First-principles data

We ran r2SCAN on TiTaC2 [P4/mmm] and found that its Debye temperature from elastic constants is 721.4 K.
When AlB2-type HfB2 [P6/mmm] (+2.4% biaxial strain in the (0001) plane) is calculated with LDA (VWN)+SOC, the density of states within about 0.2 eV of the Fermi energy is 0.108 states/eV per atom.
We ran PET-OMat-S (machine-learned potential) on Cd6S3Se2Te [Cm] and found that its average volume per atom is 29.0 Å³/atom.
When Cs3Sr [Pm-3m] is calculated with SCAN, the formation energy per atom is 0.14 eV per atom.
We ran vdW-DF-cx on TiZr4N5 [Immm] (remark: doubtful: it includes the strain energy of another functional's geometry) and found that its formation energy per atom is -2.16 eV per atom.
We ran r2SCAN on Ba2PbO4 [Pbam] and found that its average volume per atom is 17.9 Å³/atom. Experiment gives Ba2PbO4 (I4/mmm) a volume of 17.53 Å³/atom (diffraction).
We ran PBE on Hf5NbC6 [C2/m] (biaxially strained by -1% in the (001) plane) and found that its density of states within about 0.4 eV of the Fermi energy is 0.185 states/eV per atom, its elastic strain energy is 4.428 meV atom⁻¹ and its ⟨σ∥⟩ (tension positive) is -5.794 GPa.
We ran r2SCAN+D3(BJ) on GaS [P-6m2] and found that its average volume per atom is 21.6 Å³/atom. As measured, GaS (P63/mmc) has a volume of 21.57 Å³/atom (diffraction).
We ran LDA on SnGeS2 [Cm] and found that its avg. NN distance at the S site (6 neighbors) is 2.760 Å.
When Zn6SeS2Te3 [P31m] ((0001)-plane biaxial strain: +1.6%, cell clamped out of plane) is calculated with PET-OMat-S (machine-learned potential), the elastic strain energy is 4.801 meV atom⁻¹ and the ⟨σ∥⟩ (tension positive) is 1.811 GPa.
We ran HSEsol on ilmenite CdTiO3 and found that its calculated bandgap is 4.45 eV. Experimentally, CdTiO3 (R-3) has a band gap of 4.03 eV (film, 174.85 nm, UV-Vis transmission).
We ran PBEsol on In4GaPAs4 [R3m] (-2.4% uniaxial strain along [0001]) and found that its average transverse strain is 0.600 %.
We ran r2SCAN+rVV10 on ordered SnS1.5Se0.5 [Cm] (Cm-ordered, unlike-pair fraction 42%) and found that its average volume per atom is 23.9 Å³/atom.
We ran EAM (force field) on NiAl [R-3m] (+0.8% biaxial strain in the (0001) plane) and found that its average volume per atom is 12.4 Å³/atom. In the lab, unstrained NiAl (Pm-3m) shows a volume of 11.96 Å³/atom (diffraction).
We ran PBEsol on GeSi2N4 [Cc] and found that its calculated bandgap is 3.39 eV.
We ran HSE06@PBE on SrIn2P2 [P63/mmc] and found that its calculated smallest direct gap is 1.013 eV.